DFT results

Crystal	Space group	System	Method	Mean atomic volume [Å³/atom]	observed
rock salt scandium monoselenide	#225	-	rev-vdW-DF2	20.3	volume = 20.09 Å³/atom (diffraction)
VTa2N3	#189	-	r²SCAN	10.8	-
zinc-blende HgSe	F-43m	at 8 GPa	AM05	25.8	HgSe (F-43m) at ambient pressure: volume = 28.07 Å³/atom (diffraction)
B3As2Bi	#156	-	GGA-PBEsol	15.7	-
MoSb	#187	-	LAK	20.4	-
AlTa	#123	-	GGA-PBE	16.8	-
RuWMo2	Fm-3m	-	LDA	14.7	-
VMoC2	#166	-	r²SCAN	9.7	-